First-principles data

## CsZnPS₄ (P4/n)
DFT-HSE06 results
calculated energy gap: 3.94 eV

## Rb₂Sn₂O₃ (R3̄m)
DFT-HSE06 results
calculated energy gap: 1.79 eV

## Li₂ZnMo₂N₄ (P6₃mc)
DFT-HSE06 results
calculated energy gap: 1.13 eV

## Ba2InO3F (P4/nmm)
G0W0 with spin-orbit coupling results
calculated energy gap: 4.32 eV
experimental value: band gap 4.28 eV (powder, diffuse reflectance)

## Ba₄N₂ClF (R3̄m)
DFT-HSE06 results
calculated energy gap: 1.87 eV

## Na2SiAs2 (Ibam)
DD-r2SCANH with spin-orbit coupling results
calculated energy gap: 1.63 eV

## Ba₂SrI₆ (P6̄2m)
DFT-HSE06 results
calculated energy gap: 3.70 eV

## Ag₂AlBS₄ (I4̄2m)
DFT-HSE06 results
calculated energy gap: 2.55 eV

## ilmenite-type CaSnO₃
DFT-HSE06 results
calculated energy gap: 4.85 eV
experimental value: band gap 4.4 eV (powder, optical absorption)

## stishovite (SiO₂)
DFT-HSE06 results
calculated energy gap: 7.77 eV
experimental value: optical gap 8.75 eV (single crystal, 290 K, optical absorption threshold)

## K₂NaGaP₂ (Ibam)
DFT-HSE06 results
calculated energy gap: 2.23 eV

## Ge₂SeS (Pmc2₁)
DFT-HSE06 results
calculated energy gap: 1.59 eV
experimental value: Ge2SeS (alloy, Pnma): band gap 1.28 eV (optical absorption)

## Na4BaP2 (R-3m)
G0W0 with spin-orbit coupling results
calculated energy gap: 1.97 eV

## NaSrAs (P-62m)
GW (G₀W₀@r2SCAN) results
calculated energy gap: 2.00 eV

## Mg₂PBr (I4̄2d)
DD-r2SCANH with spin-orbit coupling results
calculated energy gap: 3.58 eV

## K3AgCl4 (R3m)
DD-RSH-CAM with spin-orbit coupling results
calculated energy gap: 6.87 eV

## RbNaF2 (R-3m)
DFT-HSE06 results
calculated energy gap: 7.97 eV

## Li4CaBi2 (R-3m)
DFT-HSE06 results
calculated energy gap: 1.01 eV

## GeSi₂O₆ (P2₁/c)
DFT-HSE06 results
calculated energy gap: 6.49 eV

## CrSeBr (Amm2)
r2SCAN+rVV10 results
calculated energy gap: 0.62 eV

## Bi₂GeTeSe₃ (R3m)
DFT-HSE06 results
calculated energy gap: 1.15 eV

## BaCN2 (R3m)
DFT-HSE06 results
calculated energy gap: 4.12 eV

## Zr₂N₂ICl (R3̄m)
HSE06 with spin-orbit coupling results
calculated energy gap: 1.11 eV

## YInP₂Se₆ (P2₁)
DFT-r2SCAN results
calculated energy gap: 1.18 eV